First-principles data

In7AlP2As6 in Pm (under 4 GPa) was studied in DFT (PBE), where its distance from In to its farthest first-shell neighbor equals 2.630 Å and its volume change equals -6.391 %.

Within DFT (PBE), CoCuC2 in Amm2 (under 3 GPa) (remark: doubtful: the run may have ended in a false, metastable or unconverged electronic or spin state) is found to have a volume per atom of 8.4 Å³ per atom.

Within PBE+D3(BJ), Be2BiI in P3m1 is found to have a volume per atom of 25.1 Å³ per atom.

Within DFT (PBEsol), Mg3SeTe2 in P3m1 (+1% biaxial strain in the (0001) plane) is found to have a calculated bandgap energy of 1.82 eV.

Within r2SCAN+D3(BJ), Ca6GaN5 in P63/mcm (in the Sr6GaN5 lattice) is found to have an elastic modulus C13 of -14.10 GPa, an elastic modulus C33 of 118.2 GPa, an elastic modulus C44 of 2.88 GPa and an isotropic Poisson ratio (VRH) of 0.269.

Within DFT (PBEsol), InGaO3 in R3c (under biaxial strain of +1.5% in the (0001) plane) is found to have a strain component in the direction normal to (0001) of -1.276 %.

Within HSEsol, PdSeS in Pca21 (+1.6% biaxial strain in the (001) plane, other dimensions held) is found to have a calculated E_g (direct) of 1.188 eV. In the lab, unstrained PdSeS (alloy, Pbca) shows a band gap of 0.65 eV.

Within r2SCAN meta-GGA, Pb6S3SeTe2 in C2/m (remark: doubtful) is found to have a m_e* of 0.17 m0.

ZrTa6C7 in R-3m (under 4 GPa) was studied in DFT (PBEsol), where its volume change equals -1.182 %.

Within SevenNet-0 (machine-learned potential), Al4SnO8 in C2/m is found to have a VRH shear modulus G of 76.61 GPa, a Hill-averaged Young's modulus of 196.8 GPa, an isotropic Poisson ratio (VRH) of 0.284, a polycrystalline P-wave velocity of 7.814 km/s, a polycrystalline transverse sound velocity of 4.290 km/s and a Debye temperature from elastic constants of 642.5 K.

GeZrO4 in P-4m2 (in the HfZrO4 lattice) was studied in GW (G₀W₀@PBE), where its calculated E_g (direct) equals 0.821 eV.

Within DFT (PBE), WTiO4 in Cmmm ([100] axis strained uniaxially by -2%) is found to have a volume per atom of 11.0 Å³ per atom.

Within DFT (PBE), GaAl2N3 in Cm is found to have a calculated bandgap energy of 3.15 eV. Experiment gives GaAl2N3 (alloy, P63mc) a band gap of 4.87 eV (film, optical transmittance and reflectance).

WO3 in P-421m was studied in HSE06@PBE, where its calculated E_g (direct) equals 2.898 eV. Experimentally, WO3 (P21/c) has a smallest direct gap of 3.5 eV (direct optical gap, photoelectrochemical).

Within rev-vdW-DF2, Ge4SSe2Te in Pm (remark: doubtful) is found to have a m_e* of 0.23 m0.

Within DFT (PBE), In3GaO6 in R3 (-2.4% uniaxial strain along [0001]) is found to have an a of 5.473 Å, a lattice parameter c of 14.06 Å, a density ρ of 6.968 g cm⁻³, a nearest-neighbor distance averaged over all atoms of 2.067 Å, a d_min(O–first shell) of 1.990 Å and a distance from O to its farthest first-shell neighbor of 2.294 Å.